Calculated properties

formula; symmetry; system; functional; remark; result; experimental value
Al2Ti; Fm-3m; -; GGA-PBEsol; -; incompressibility 76 GPa; -
cubic boron monoarsenide; F-43m; uniaxial strain ∥ [111]: +3.6%; GW (G0W0@PBE); -; theoretical smallest direct gap 3.384 eV; unstrained BAs (F-43m): smallest direct gap = 4.12 eV (298 K, ellipsometry)
ordered Si0.5Sn0.5; P-6m2; +1.5% biaxial strain parallel to (0001); r²SCAN; -; "cell parameter a 4.296 angstrom; length of lattice vector c 6.964 angstrom; mass density 4.381 g/cm3; mean distance to the closest neighbouring atom 2.502 angstrom; distance from tin to the closest atom in its first coordination shell 2.629 angstrom; first-shell Sn bond distance (max.) 2.846 angstrom"; -
zinc monoselenide; -; (001) plane strained biaxially by +2%, remaining dimensions unchanged; GGA-PBE; -; "E_strained − E_unstrained 6.609 meV/atom; mean biaxial stress (tension positive) 2.292 GPa"; -
antifluorite K2Se; Fm-3m; -; r²SCAN; -; "G_Hill 8.58 GPa; VRH Young's modulus 22.15 GPa; elastic constant C11 30.47 GPa; elastic constant C12 11.33 GPa; elastic constant C44 7.97 GPa"; -
Pd2Si; P-62m; -; LDA; -; electronic DOS in a window of about ±0.2 eV centered on the Fermi energy 0.224 states/eV per atom; -
rock-salt LaSe; Fm-3m; -; r²SCAN; -; "dimensionless electron–phonon coupling λel-ph 0.459; electronic mean free path at T = 300 K 5.439 nm"; electron–phonon coupling constant = 0.42 (by McMillan's formula, quoted in Table S2 with specific-heat data)
NbMo; P21/m; -; r²SCAN; -; "VRH Poisson's ratio 0.352; longitudinal wave velocity of the polycrystalline aggregate 5.824 km/s; transverse elastic wave velocity in the polycrystal 2.783 km/s; elastic-constant Debye temperature TD 364.8 K"; Nb0.5Mo0.5 (alloy, bcc, Im-3m): Debye temperature = 380 K (calorimetric)
HfTiCN; P4/mmm; -; SevenNet-0 (machine-learned potential); -; ΔEf -1.43 eV atom⁻¹; -
YScN2; P4/nmm; at the lattice parameters of ScInN2; GGA-PBEsol; -; electronic DOS in a window of about ±0.2 eV centered on the Fermi energy 0.032 states/eV per atom; -
fluorite calcium difluoride; -; under 8 GPa pressure; HSE06@PBE; -; theoretical smallest direct gap 10.27 eV; CaF2 (fluorite, Fm-3m) at ambient pressure: smallest direct gap = 11.7 eV (single crystal, Γ15-Γ1 interband transition, above exciton peak, reflection spectra)
Zr3HfN4; Cmmm; -; PET-OMat-S (machine-learned potential); -; incompressibility 239 GPa; -
cooperite (platinous sulfide); -; -3% biaxial strain parallel to (001); PET-OMat-S (machine-learned potential); -; volume 18.4 Å^3/atom; unstrained PtS (P42/mmc): volume = 18.36 Å³/atom (diffraction)
hexagonal trisodium antimonide; -; +1% biaxial strain parallel to (0001); rSCAN; -; volume 30.0 Å^3/atom; unstrained Na3Sb (P63/mmc): volume = 29.48 Å³/atom (diffraction)
hcp elemental magnesium; -; -1.5% biaxial strain parallel to (0001); GGA-PBEsol; -; volume 22.4 Å^3/atom; unstrained Mg (P63/mmc): volume = 23.79 Å³/atom (diffraction)
D022 titanium trialuminide; I4/mmm; under 6 GPa pressure; GGA-PBEsol; -; change in cell volume -4.763 %; -
O3-RhNaO2; -; -; PET-OMAD-S (machine-learned potential); -; "elastic constant C44 59.69 GPa; VRH Poisson's ratio 0.269; longitudinal wave velocity of the polycrystalline aggregate 5.928 km/s; transverse elastic wave velocity in the polycrystal 3.330 km/s; elastic-constant Debye temperature TD 500.0 K"; -
ordered Ga0.5Al0.5Sb; P-4m2; -; r²SCAN; -; conduction-band effective mass 0.13 m_e; -
wurtzite cadmium monosulfide; -; under 6 GPa pressure; GGA-PBEsol; -; "cell parameter a 4.017 angstrom; length of lattice vector c 6.551 angstrom; mass density 5.241 g/cm3; mean distance to the closest neighbouring atom 2.458 angstrom; distance from cadmium to the closest atom in its first coordination shell 2.458 angstrom; first-shell Cd bond distance (max.) 2.461 angstrom"; "CdS (P63mc) at ambient pressure: a = 5.83 Å; CdS (hexagonal, P63mc) at ambient pressure: density = 4.82 g/cm³ (298 K)"
PtTe; P-6m2; at the lattice parameters of ZrTe; GGA-PBEsol; -; "electronic DOS in a window of about ±0.2 eV centered on the Fermi energy 0.682 states/eV per atom; average band velocity magnitude at EF 4.940 10⁵ m/s; directionally averaged bare plasma frequency 5.647 eV; intraband plasma frequency ωp (E ∥ ab) 5.424 eV; c-axis unscreened plasma energy 6.068 eV; ρ × λ (directional average) 9.677 10⁻¹⁶ Ω m²"; -
lithium iodide; Pm-3m; -; PBEsol+SOC; doubtful: it includes the strain energy of another functional's geometry; total energy with respect to the NaCl-type structure 268.2 meV/atom; -
Ga2IrLi; Fm-3m; under 9 GPa pressure; GGA-PBEsol; -; volume 12.9 Å^3/atom; Ga2IrLi (Fm-3m) at ambient pressure: volume = 13.53 Å³/atom (diffraction)
WGeSi; P4/nmm; -; GGA-PBEsol; -; ΔEf -0.23 eV atom⁻¹; -
copper; -; -; GGA-PBEsol; -; "cell parameter a 3.568 angstrom; mass density 9.296 g/cm3; mean distance to the closest neighbouring atom 2.523 angstrom"; a = 3.6 Å (fcc, 298 K), density = 8.89 g/cm³ (fcc, 293 K)
CaGe2; I4/mmm; -; optB88-vdW; -; "electronic DOS in a window of about ±0.2 eV centered on the Fermi energy 0.505 states/eV per atom; average band velocity magnitude at EF 5.371 10⁵ m/s"; -
CsCl-type AgMg; -; -; PBE+D4; -; "electronic DOS in a window of about ±0.2 eV centered on the Fermi energy 0.288 states/eV per atom; average band velocity magnitude at EF 12.86 10⁵ m/s; directionally averaged bare plasma frequency 8.493 eV; ρ × λ (directional average) 9.161 10⁻¹⁶ Ω m²"; -
NiAs-type SnCu; P63/mmc; +2% uniaxial strain along [0001]; SevenNet-0 (machine-learned potential); -; "E_strained − E_unstrained 1.719 meV/atom; tension-positive uniaxial stress 1.457 GPa"; -
rock-salt NaBr; Fm-3m; -; GW (G0W0@PBE); -; theoretical smallest direct gap 6.834 eV; band gap = 7.5 eV (NaCl structure, approximate value)
YNaSe2; R-3m; -; GGA-PBEsol; -; "elastic constant C33 58.20 GPa; elastic constant C44 23.36 GPa; VRH Poisson's ratio 0.236; longitudinal wave velocity of the polycrystalline aggregate 4.131 km/s; transverse elastic wave velocity in the polycrystal 2.429 km/s; elastic-constant Debye temperature TD 274.2 K"; -
lithium metatantalate; P6322; -; PET-OMAD-S (machine-learned potential); without LO-TO splitting; top zone-centre optical mode 847 1/cm; -
BPS4; I-4; -; GGA-PBEsol; -; "direction-averaged hole mass mh (harmonic mean) 0.539 m_e; G_Hill 28.37 GPa; VRH Young's modulus 68.57 GPa; elastic constant C11 78.54 GPa; elastic constant C12 -2.61 GPa"; -
ordered AlSb0.25P0.75; P-43m; -; PET-MAD-S 1.6+D3(BJ) (machine-learned potential); -; "mean κ_lat (T = 300 K) 43.51 W/m·K; mean κ_lat of the monoisotopic crystal at T = 300 K 44.61 W/m·K"; -